## AlAsGaN in #156
PBEsol results
atomic volume: 16.5 Å³ per atom

## hcp iridium in #194
PBEsol results
atomic volume: 14.1 Å³ per atom
expt.: Ir (Fm-3m): volume 14.15 Å³/atom (diffraction)